Crystal	Space group	Case	experimental value	Functional	Remark	Net magnetic moment [μB/atom]
CaMnS2O8	C2/m	on the lattice of CaCoS2O8	-	AM05	-	0.42
orthorhombic copper germanate	-	+1% (001) biaxial strain	-	LDA	not the ground state	0.00
MnV2S6	C2/m	-	-	rVV10	-	0.10
Co2NiAl	P4/mmm	-3% uniaxial strain along [110]	-	HSE03	-	0.87
Heusler FeCo2Ga	-	+0.8% (001) biaxial strain	unstrained FeCo2Ga (Fm-3m): saturation moment per atom 1.26 μB	HSE06	-	1.53
LaCoNiP2	I-4m2	+2% biaxial strain in the (001) plane, other dimensions held	-	PBEsol	-	0.21
CuAu-I-type PtMn	-	+1.5% (110) biaxial strain	-	r2SCAN	-	0.00
Mn3FeNi2	P4/mmm	-	-	PBEsol	doubtful: it relaxed to a cell whose proportions differ from the given one's by over 8%	1.96
Mn2CoSn	F-43m	under biaxial strain of +2% in the (111) plane, other dimensions fixed	unstrained Mn2CoSn (F-43m): saturation moment per atom 0.745 μB (polycrystal, 5 K, SQUID)	MS-PBEl	doubtful: the run may have ended in a false, metastable or unconverged electronic or spin state	2.24
CaCoAgGe2	F222	-	-	optB86b-vdW	-	0.19
AuCrS2	R-3m	+2% (10-10) biaxial strain	-	r2SCAN+rVV10	-	0.00
CoNiZnSi	F-43m	-	-	HSE12s	doubtful	0.45
Zr2Co2FeNi	C2/m	using the Zr2Co2NiPd cell parameters	-	PBEsol	-	0.40
Ni3Rh	Pm-3m	-	-	HSE06	-	1.04
Mg10GdY	C2/m	-	-	PBEsol+U	-	0.63
CoNiAg4	P4/mmm	on the lattice of CoNiCu4	-	HSE06	-	0.41